Calculated properties

C<sub>10</sub>H<sub>16</sub>N<sub>4</sub>O<sub>4</sub> (space group P2<sub>1</sub>/c, #14) (at 2 GPa) was studied in DSH, where its calculated E<sub>gap</sub> equals 6.89 eV. Within DFT (PBEsol), In2S3 (space group R-3c) (-0.5% uniaxial strain along [11-20]) is found to have a calculated E<sub>gap</sub> of 0.45 eV. Measurements on unstrained In2S3 (β, I41/amd) find a band gap of 2.0 eV (direct). KNaTl<sub>2</sub>Cl<sub>8</sub> (space group I-4, #82) (-1% uniaxial strain along [100]) was studied in DFT (PBEsol), where its calculated E<sub>gap</sub> equals 2.11 eV. Within DFT (PBEsol), YNiCuZn (space group R3m) (-2% uniaxial strain along [11-20]) is found to have a calculated E<sub>gap</sub> of 0.00 eV. Within HSE06+D3(BJ), tin(IV) selenide (SnSe<sub>2</sub>) (space group Pa-3, #205) is found to have a calculated E<sub>gap</sub> of 0.00 eV. In the lab, SnSe2 (phase not stated) shows a band gap of 1.0 eV (indirect, bulk). Within r2SCAN+rVV10+SOC, C<sub>2</sub>H<sub>6</sub>Br<sub>5</sub>SeTa (space group Cmc2<sub>1</sub>, #36) is found to have a calculated E<sub>gap</sub> of 2.10 eV. AgGaS2 (space group I-42d) (on the lattice of AgGaSe2) was studied in DFT (r2SCAN), where its calculated E<sub>gap</sub> equals 1.15 eV. Measurements on unstrained AgGaS2 (I-42d) find a band gap of 2.62 eV (298 K). Within PBEsol+D3, SrGaSiH (space group P3m1, #156) (+1.2% biaxial strain in the (10-10) plane) is found to have a calculated E<sub>gap</sub> of 0.16 eV. Within HISS, ZrFeCo<sub>4</sub> (space group F-43m, #216) is found to have a calculated E<sub>gap</sub> of 0.00 eV. FrCsPtH<sub>2</sub> (space group P4/nmm, #129) was studied in hybrid DFT (HSE06), where its calculated E<sub>gap</sub> equals 2.13 eV. BaTiAs<sub>2</sub> (space group Cmcm, #63) was studied in HSE12, where its calculated E<sub>gap</sub> equals 0.00 eV. Within hybrid DFT (HSE06), NiCu3InBi (space group P3m1) is found to have a calculated E<sub>gap</sub> of 0.00 eV. Within HLE16, CuNbO3 (space group P21/c) (-1% biaxial strain in the (001) plane) is found to have a calculated E<sub>gap</sub> of 0.84 eV. Measurements on unstrained CuNbO3 (C2/m) find a band gap of 1.89 eV (powder, diffuse reflectance). Co<sub>3</sub>Ag<sub>2</sub>Cu<sub>2</sub> (space group C2/m, #12) was studied in hybrid DFT (HSE06), where its calculated E<sub>gap</sub> equals 0.00 eV. Within BLYP, HfZrZn2Ga4 (space group I4/mmm) (+1% biaxial strain in the (110) plane, other dimensions held) is found to have a calculated E<sub>gap</sub> of 0.00 eV. niobium(V) oxide (Nb<sub>2</sub>O<sub>5</sub>) (space group Pmma, #51) was studied in DFT (r2SCAN), where its calculated E<sub>gap</sub> equals 1.76 eV. As measured, Nb2O5 (amorphous) has a band gap of 3.4 eV. Zr<sub>4</sub>S<sub>2</sub>Se<sub>5</sub>Te (space group P3m1, #156) was studied in sX-LDA, where its calculated E<sub>gap</sub> equals 0.00 eV. KZnCl3 (space group Pm-3m) was studied in HSE03, where its calculated E<sub>gap</sub> equals 2.86 eV. HfTiZr<sub>4</sub>Si<sub>4</sub> (space group P4/m, #83) (-1% biaxial strain in the (001) plane) was studied in HSE03, where its calculated E<sub>gap</sub> equals 0.00 eV. Within DFT (PBEsol), MgCu<sub>2</sub>ZnO<sub>4</sub> (space group Pmm2, #25) (Pmm2 order with 33% unlike pairs) is found to have a calculated E<sub>gap</sub> of 0.00 eV. cyclohexasulfur (sulphur) (at 4 GPa) was studied in HSE06+D3, where its calculated E<sub>gap</sub> equals 2.93 eV. As measured, S (Fddd) at ambient pressure has a band gap of 2.5 eV. Within hybrid DFT (HSE06), La2PbTiO6 (space group R3) is found to have a calculated E<sub>gap</sub> of 3.65 eV. Within hybrid DFT (HSE06), MoWPt6Ge8 (space group R3) is found to have a calculated E<sub>gap</sub> of 0.00 eV. Within hybrid DFT (HSE06), Sn<sub>6</sub>H<sub>18</sub>F<sub>2</sub>N<sub>2</sub>Pd (space group C2/m, #12) (at 3 GPa) is found to have a calculated E<sub>gap</sub> of 2.72 eV.